{"compound": "CuNi3", "space_group": "Fmmm", "method": "r²SCAN", "mass per unit volume [g/cm^3]": 9.286, "average nearest-neighbour interatomic distance [Å]": 2.471, "Cu–neighbour distance averaged over the 12 closest atoms [Å]": 2.474}
{"compound": "Mn3CdN", "space_group": "Pm-3m", "method": "MS2", "remark": "not the ground state", "density of states within about 0.2 eV of the Fermi energy [states/eV per atom]": 0.403, "near-EF spin polarization [%]": -56.32, "maximum local spin moment [μB]": 3.341}
{"compound": "Hf2TiSe3Te3", "space_group": "P3m1", "system": "at 1 GPa", "method": "rev-vdW-DF2", "atomic volume [Å³ per atom]": 26.2}
{"compound": "CaNi4GeP2", "space_group": "P4/mmm", "method": "PET-OMat-S (machine-learned potential)", "atomic volume [Å³ per atom]": 14.0}
{"compound": "Li2TaBiO6", "space_group": "R3", "method": "LDA", "remark": "doubtful", "reciprocal of the direction-averaged inverse hole effective mass [m₀]": 2.003}
{"compound": "Nb3Rh", "space_group": "Fm-3m", "method": "WC", "calculated energy gap [eV]": 0.00, "experiment": "Nb3Rh (Pm-3n): band gap 0 eV (a metal, no gap)"}
{"compound": "ordered Mg0.5Zn0.5Se", "space_group": "R3m", "method": "r²SCAN", "unit-cell parameter a [Å]": 4.099, "lattice constant c [Å]": 20.15, "mass per unit volume [g/cm^3]": 4.207, "average nearest-neighbour interatomic distance [Å]": 2.483, "distance from magnesium to the closest atom in its first coordination shell [Å]": 2.532, "largest Mg–ligand distance in the first coordination shell [Å]": 2.576}
{"compound": "CaZn2Si2", "space_group": "I4/mmm", "method": "LDA", "calculated energy gap [eV]": 0.00}